DFT results

Formula & Symmetry & System & Theory & Remark & Result & experimental value \\
\hline
In7GaSe8 & Cm, monoclinic & two-dimensional (2D) nanosheet, 2-layer & HSE06+D3(BJ) & doubtful & electron affinity χ 4.18 eV & - \\
MoIr5 & C2/m, monoclinic & (010) facet, 5.8 Å thick & HSE12+SOC & - & vacuum work function 5.13 eV & - \\
Ta2AuAl & P4mm, tetragonal & - & r2SCAN & - & cell length a 2.857 angstrom; length of lattice vector c 8.340 angstrom; density 14.29 g/cm³; mean nearest-neighbour distance 2.812 angstrom; minimum interatomic distance 2.768 angstrom & - \\
Al4Hf2ZrC6 & R3m, rhombohedral & - & rev-vdW-DF2 & - & density of states within about 0.4 eV of the Fermi energy 0.132 states/eV per atom & - \\
ZnSe & Pmmn, orthorhombic & (010) facet, 12.3 Å thick & HSE06 & - & electron affinity χ 3.60 eV & ZnSe (cubic, F-43m): electron affinity 4.09 eV \\
CaFe4Al8 & I4/mmm & neutral Al vacancy (10-fold site), 26-atom cell & r2SCAN & - & average outward relaxation of the first-neighbor shell around the defect -0.040 angstrom; largest displacement of a host atom 0.163 angstrom & - \\
4H-SnS2 & - & As_{Sn}, 1 of 8 replaced & PBE0 & doubtful & theoretical maximum bandgap in the neighbourhood of the Fermi energy 0.507 eV; net spin magnetisation per cell 0.500 μB; max. atomic spin moment m_s 0.057 μB & undoped SnS2 (4-layer polytype, P63mc): band gap 2.22 eV (optical absorption) \\
Sn2Si5 & C2/m, monoclinic & P_{Si} (site 2 of 5), 1 of 30 replaced & LDA & doubtful & net spin magnetisation per cell 0.080 μB; max. atomic spin moment m_s 0.013 μB & - \\
westerveldite (FeAs) & - & (001) facet, 11.8 Å thick & HSE06 & not the ground state & theoretical band-gap energy 0.00 eV & bulk FeAs (Pnma): band gap 0 eV (metallic, no gap) \\
Ge2Si3C2 & R3m & As substituting for Ge (site 1 of 4), 1 in 12 & r2SCAN+rVV10 & - & density of states within about 0.4 eV of the Fermi energy 0.145 states/eV per atom & - \\
Pt9NiSi5 & I-4m2, tetragonal & neutral H_{i}, 30 atoms/cell & HSE06 & - & density of states within about 0.4 eV of the Fermi energy 0.242 states/eV per atom & - \\
La5AgSn2 & I4/mmm, tetragonal & neutral La_{Ag}, 32 atoms/cell & r2SCAN & - & average outward relaxation of the first-neighbor shell around the defect 0.092 angstrom; largest displacement of a host atom 0.280 angstrom & - \\
Ga2TeS & - & Sn substituting for Ga (next to 1 Ga and 3 Te) in a sheet, 1 in 18 & LDA & doubtful & net spin magnetisation per cell 0.393 μB; max. atomic spin moment m_s 0.066 μB & - \\
Zr2Zn3Al2Sn & F222, orthorhombic & - & PBEsol & doubtful & ΔH_mix relative to Zr2Zn3Al3 (Pmmm) and Zr2Zn3Sn3 (Pmmm) -23.93 meV/atom & - \\
CoAuAgSn2 & P3m1 & (11-20) surface, 8.7 Å film & vdW-DF2 & doubtful: it includes the strain energy of another functional's geometry & surface energy σ 0.07 J m-2 & - \\
Ti2NiAs & P2_1/m, monoclinic & (010) facet, 3.6 Å thick & LDA & doubtful: it includes the strain energy of another functional's geometry & surface energy σ 2.28 J m-2 & - \\
CoCu2Al2 & R3m, rhombohedral & In_{Al} (next to 9 Al and 3 Co), 1 of 14 replaced & r2SCAN & - & density of states within about 0.4 eV of the Fermi energy 0.447 states/eV per atom; spin polarization near E_F -31.91 %; net spin magnetisation per cell 10.63 μB; max. atomic spin moment m_s 1.723 μB & - \\
KGeH3 & Pmn2_1, orthorhombic & neutral V_{H} (site 2 of 2), 40 atoms/cell & LDA & - & net spin magnetisation per cell 1 μB; max. atomic spin moment m_s 0.754 μB & - \\
TbCoC & P4_2/mmc, tetragonal & neutral V_{Co}, 24 atoms/cell & PBEsol & - & density of states within about 0.4 eV of the Fermi energy 2.730 states/eV per atom; spin polarization near E_F -80.72 %; net spin magnetisation per cell 49.84 μB; max. atomic spin moment m_s 5.940 μB & - \\
HfSnPtSe6 & - & neutral Se-on-Pt antisite in a sheet, 36-atom cell & PBEsol & - & electron affinity χ 5.01 eV & - \\
La4AuAg2Ga & R-3m, rhombohedral & - & MVS & - & density of states within about 0.2 eV of the Fermi energy 0.976 states/eV per atom & - \\
SiSbTe3 & R-3, rhombohedral & two-dimensional (2D) nanosheet, thickness 1 layer & r2SCAN+rVV10 & - & energy of cleavage 0.28 J m-2 & - \\
Ba2Ag2Se3 & P-1, triclinic & neutral Ag_{Se} (4-fold site), 28 atoms/cell & optB88-vdW & doubtful: the moment doesn't fit the electron count, so bands are partly filled on this k-mesh & net spin magnetisation per cell 0.686 μB; max. atomic spin moment m_s 0.138 μB & - \\
KLi2SbSe4 & I-42m & (100) surface, 7.0 Å film & HSE06 & - & VBM depth below vacuum 6.38 eV & - \\
La3IrSn3Ge2 & P-62m & (10-10) surface, 6.6 Å film & mBEEF & doubtful: it includes the strain energy of another functional's geometry & surface energy σ 0.59 J m-2 & - \\
CrCo5Ga4 & P4/mmm, tetragonal & (101) facet, 8.3 Å thick & PBEsol+DMFT & - & largest paramagnetic-state d-shell local moment at long times 2.302 μB; largest instantaneous d-shell moment m_inst 2.947 μB & - \\
RuNi2Pt3 & Amm2, orthorhombic & - & HSE06 & - & theoretical band-gap energy 0.00 eV & - \\
K2BaTa3O9 & P-3m1, trigonal & neutral Ba_{i}, 30 atoms/cell & LDA & - & density of states within about 0.4 eV of the Fermi energy 0.186 states/eV per atom & - \\
VS2N3Cl2 & P-1, triclinic & P_{N} (next to 1 S and 1 V), x_P = 16.7% & DD-r2SCANH & doubtful: differences from other cells or methods may come from unequal k-meshes, smearings or other settings & max. atomic spin moment m_s 1.463 μB & - \\
Hf3C2N & P-3m1, trigonal & (10-10) facet, 5.6 Å thick & vdW-DF3-opt2 & - & theoretical band-gap energy 0.00 eV & - \\
Rb5Co2O4 & P-1 & Ni substituting for Co (3-fold site), 1 in 8 & HSE06 & - & theoretical energy gap between occupied and unoccupied states 2.032 eV; net spin magnetisation per cell 19 μB; max. atomic spin moment m_s 2.558 μB & - \\
CaLaSe2 & I4_1/amd, tetragonal & S_{Se}, 1 of 16 replaced & HSE06 & doubtful: it includes the strain energy of another functional's geometry & ΔE_sub -0.19 eV & - \\